Within DFT-r2SCAN, VWMoCr [F-43m] is found to have a shear modulus of elasticity of 102 GPa, a Young's modulus of 259 GPa, a Poisson coefficient of 0.27, a D_calc of 11.2 g/cm3, a bulk modulus of 186 GPa and a universal anisotropy index A^U of 0.41.
Within r2SCAN+rVV10, orthorhombic thallium cadmium triiodide [Pnma] is found to have a shear modulus of elasticity of 9.7 GPa, a Young's modulus of 25.5 GPa, a Poisson coefficient of 0.31, a D_calc of 6.44 g/cm3, a bulk modulus of 22.3 GPa and a universal anisotropy index A^U of 0.68.
Sc2Ir6C [Fm-3m] was studied in DFT-r2SCAN, where its shear modulus of elasticity equals 152 GPa, its Young's modulus equals 386 GPa, its Poisson coefficient equals 0.27, its D_calc equals 16.4 g/cm3, its bulk modulus equals 280 GPa and its universal anisotropy index A^U equals 0.09.
Within DFT-r2SCAN, orthorhombic Hf2NbGe6 [C222] is found to have a shear modulus of elasticity of 104 GPa, a Young's modulus of 249 GPa, a Poisson coefficient of 0.19, a D_calc of 9.58 g/cm3, a bulk modulus of 135 GPa and a universal anisotropy index A^U of 0.15.
Pd2ZrAl [P63/mmc] was studied in DFT-r2SCAN, where its shear modulus of elasticity equals 50.9 GPa, its Young's modulus equals 138 GPa, its Poisson coefficient equals 0.35, its D_calc equals 8.05 g/cm3, its bulk modulus equals 159 GPa and its universal anisotropy index A^U equals 0.18.
Within DFT-r2SCAN, rhombohedral Ag3ZnCr8Se16 [R3m] is found to have a shear modulus of elasticity of 19.8 GPa, a Young's modulus of 54.5 GPa, a Poisson coefficient of 0.38, a D_calc of 5.70 g/cm3, a bulk modulus of 73.3 GPa and a universal anisotropy index A^U of 0.15.
Within DFT-r2SCAN, Mn2FeCo [F-43m] is found to have a shear modulus of elasticity of 55.2 GPa, a Young's modulus of 144 GPa, a Poisson coefficient of 0.30, a D_calc of 7.39 g/cm3, a bulk modulus of 122 GPa and a universal anisotropy index A^U of 5.5.
Sc3ZrZn8 [P3m1] was studied in DFT-r2SCAN, where its shear modulus of elasticity equals 62.1 GPa, its Young's modulus equals 153 GPa, its Poisson coefficient equals 0.23, its D_calc equals 6.26 g/cm3, its bulk modulus equals 95.4 GPa and its universal anisotropy index A^U equals 0.00.
Within DFT-r2SCAN, tetragonal Pd5Zn2In [I4/mmm] is found to have a shear modulus of elasticity of 55.8 GPa, a Young's modulus of 150 GPa, a Poisson coefficient of 0.34, a D_calc of 10.8 g/cm3, a bulk modulus of 160 GPa and a universal anisotropy index A^U of 0.76.
Within DFT-r2SCAN, SrPdIn [Pnma] is found to have a shear modulus of elasticity of 23.3 GPa, a Young's modulus of 61.6 GPa, a Poisson coefficient of 0.32, a D_calc of 6.86 g/cm3, a bulk modulus of 57.7 GPa and a universal anisotropy index A^U of 0.42.
Within r2SCAN+rVV10, rocksalt holmium monobismuthide is found to have a shear modulus of elasticity of 39.4 GPa, a Young's modulus of 97.8 GPa, a Poisson coefficient of 0.24, a D_calc of 10.2 g/cm3, a bulk modulus of 62.8 GPa and a universal anisotropy index A^U of 1.2.
tetragonal bismuth(III) oxychloride [P4/nmm] was studied in r2SCAN+rVV10, where its shear modulus of elasticity equals 34.2 GPa, its Young's modulus equals 86.6 GPa, its Poisson coefficient equals 0.26, its D_calc equals 7.76 g/cm3, its bulk modulus equals 51.2 GPa and its universal anisotropy index A^U equals 1.4. Experiment gives it a density of 7.72 g/cm³ (bismoclite). Experiment gives BiOCl (P4/nmm) a bulk modulus of 54 GPa (nanostructure, high-pressure X-ray diffraction).